DFT results

Calculations on the (11-20) surface plane of NaBiS2 (sodium bismuth sulfide) (space group R-3m) (8.0-Å-thick slab) with LAK yield an electron affinity (EA) of 2.75 eV. Calculations on the (10-10) surface plane of wurtzite gallium antimonide (7.6-Å-thick slab) with PBEsol yield an electron affinity (EA) of 4.08 eV. Experimentally, GaSb (cubic, F-43m) has an electron affinity of 4.06 eV (300 K). With PBEsol, we obtain for the (11-20) surface plane of wurtzite zinc telluride (4.3-Å-thick slab) an electron affinity (EA) of 2.87 eV. In the lab, ZnTe (F-43m) shows an electron affinity of 3.53 eV. With PBEsol, we obtain for the (11-20) surface plane of Al2AsSb (space group R3m) (6.3-Å-thick slab) an electron affinity (EA) of 5.02 eV.